AlHfN2F (P-6m2), (11-20) surface, 6.6 Å film / PBE / EA: 4.20 eV
Al3 Cu1 Hf2 (R-3m), Zn_Al, 1 in 12 / PBE / unit cell dimension a: 5.266 angstrom / unit-cell parameter c: 12.48 angstrom / ⟨d⟩ from the doped site to its 6 NNs: 2.596 angstrom / relative variation of the volume per atom: -0.288 %
Ca2 In1 N1 (Cmcm) / r²SCAN / E_f: -0.84 eV per atom
2H-SiC, Ga_Si, 5.56% Ga / PBEsol0 / calculated energy gap between occupied and unoccupied states: 0.000 eV
Fe1 K1 La1 O6 Ta1 (P4mm) / r²SCAN (remark: not the ground state) / density of electronic states g(E) within roughly 0.4 eV on either side of the Fermi level: 0.103 states/eV per atom / DOS spin polarization near E_F: -30.97 % / maximum local spin moment: 3.773 μB
ordered ZrSn0.5Ge0.5SiN4 (Pm) / PBE / mean separation ⟨d⟩ between tin and its 4 closest neighbors: 2.021 angstrom / mean separation ⟨d⟩ between zirconium and its 4 closest neighbors: 2.071 angstrom
Ga3AlN3As (P3m1), neutral N vacancy (site 3 of 3), 32-atom cell, from the pure elements / PBE / ΔE_f: 1.10 eV
anatase (TiO2), (110) facet, 5.3 Å film / PBE (remark: doubtful: it includes the strain energy of another functional's geometry) / surface energy γ: 0.90 J m⁻²; vs experiment: TiO2 (anatase, I41/amd): mean surface energy = 0.7 J/m²
P-AuBr, free-standing 2D crystal, 1 layer / LDA (remark: doubtful) / hole effective mass m_h* harmonically averaged over directions: 0.762 m0
Al10 Mo1 Nb1 (R-3) / r²SCAN / E_f: -0.27 eV per atom
TiSe (Pnma), neutral Ti vacancy, 32-atom cell / PBE / mean radial displacement of the defect's first coordination shell (positive outward): 0.010 angstrom / maximum atomic displacement in the host lattice: 0.159 angstrom
C2 Ti1 V1 (P4/mmm), Va_C^× (next to 4 Ti and 2 V), 32-atom cell, from the pure elements / PBEsol / ΔE_f: 0.38 eV
Al2 In1 N4 Y1 (Cmmm) / PBE / mean separation ⟨d⟩ between indium and its 6 closest neighbors: 2.241 angstrom
As2 Mo1 Nb1 (010) surface (P21/m), 5.2 Å film / LDA / density of electronic states g(E) within roughly 0.2 eV on either side of the Fermi level: 0.566 states/eV per atom
Au2 In3 Sn1 (11-20) surface (R3m), 4.6 Å film / PET-OMAD-S (machine-learned potential) / surface energy γ: 0.63 J m⁻²
bcc Fe (Im-3m), (110) surface, 22.0 Å film / optB88-vdW / workfunction: 4.70 eV; vs experiment: work function = 5.12 eV ((110) face)